According to r2SCAN+rVV10, SnSr$_{3}$S$_{4}$ (I4/mmm, No. 139) has a bulk modulus of 56 GPa.
At the r²SCAN level, Pt$_{2}$Eu$_{2}$O$_{7}$ pyrochlore shows a bulk modulus of 195 GPa.
At the r²SCAN level, molybdenum diphosphide (C2/m, No. 12) shows a bulk modulus of 186 GPa. In the lab, MoP2 (Cmc21) shows a bulk modulus of 238 GPa (equation-of-state fit to compression data).
At the r²SCAN level, calcium thiocyanate (C2/c, No. 15) shows a bulk modulus of 33 GPa.
According to r2SCAN+rVV10, wurtzite aluminium antimonide has a bulk modulus of 57 GPa. Measurements on AlSb (zincblende, F-43m) find a bulk modulus of 57 GPa (EDXD).
At the r²SCAN level, K$_{2}$EuWO$_{8}$P (Ibca, No. 73) shows a bulk modulus of 53 GPa.
According to r²SCAN, Tl3AsO4 (P63) has a bulk modulus of 11 GPa.
At the r²SCAN level, Au$_{4}$AgMg$_{2}$Sr (R-3m, No. 166) shows a bulk modulus of 62 GPa.
According to r²SCAN, Zr$_{2}$Sc$_{5}$ (C2/c, No. 15) has a bulk modulus of 66 GPa.
At the r²SCAN level, Ir$_{5}$NiFe$_{2}$ (I4/mmm, No. 139) shows a bulk modulus of 290 GPa.
According to r²SCAN, SnPdPt$_{2}$ (P4/mmm, No. 123) has a bulk modulus of 204 GPa.
At the r²SCAN level, WNb$_{2}$Ta (P2/m, No. 10) shows a bulk modulus of 213 GPa.
At the r²SCAN level, BeAs$_{2}$ (C2/c, No. 15) shows a bulk modulus of 77 GPa.
At the r²SCAN level, LaAuSn (F-43m) shows a bulk modulus of 75 GPa.
At the r2SCAN+rVV10 level, C$_{9}$H$_{10}$N$_{2}$S (P-1, No. 2) shows a bulk modulus of 14 GPa.
At the r2SCAN+rVV10 level, Ca3SnSe4 (P4/mmm) shows a bulk modulus of 54 GPa.
At the r²SCAN level, AgPtLa$_{2}$ (P2$_{1}$/m, No. 11) shows a bulk modulus of 66 GPa.
At the r2SCAN+rVV10 level, BaAg2SnTeS3 (P1) shows a bulk modulus of 32 GPa.
At the r²SCAN level, BeRh$_{5}$Mg$_{2}$B$_{2}$ (P4/mbm, No. 127) shows a bulk modulus of 200 GPa.
At the r²SCAN level, Al$_{2}$Pd$_{5}$Ti (I4/mmm, No. 139) shows a bulk modulus of 182 GPa.
According to r2SCAN+rVV10, La$_{6}$As$_{3}$P$_{2}$S (C2/m, No. 12) has a bulk modulus of 77 GPa.
At the r²SCAN level, Al$_{5}$Ni$_{2}$NbTi$_{2}$ (P4/mbm, No. 127) shows a bulk modulus of 146 GPa.
According to r²SCAN, ReUC$_{2}$ (Pnma, No. 62) has a bulk modulus of 278 GPa.
At the r²SCAN level, VTiMnSe$_{2}$S$_{2}$ (Cm, No. 8) shows a bulk modulus of 63 GPa.
At the r²SCAN level, Al$_{7}$AgBa$_{2}$ (P-4m2, No. 115) shows a bulk modulus of 55 GPa.
According to r²SCAN, TaPt6Zn (P4/mmm) has a bulk modulus of 254 GPa.
At the r²SCAN level, TaW2MnB4 (Pmm2) shows a bulk modulus of 301 GPa.
At the r²SCAN level, NaMg$_{2}$Se$_{2}$O$_{7}$H (Pnma, No. 62) shows a bulk modulus of 56 GPa.
At the r2SCAN+rVV10 level, orthorhombic perovskite caesium calcium iodide shows a bulk modulus of 18 GPa.
According to r²SCAN, C15 Rh$_{2}$Eu has a bulk modulus of 137 GPa.
At the r²SCAN level, Pt$_{8}$Zr (I4/mmm, No. 139) shows a bulk modulus of 254 GPa.
At the r²SCAN level, RhSrN (P4$_{2}$/mmc, No. 131) shows a bulk modulus of 107 GPa.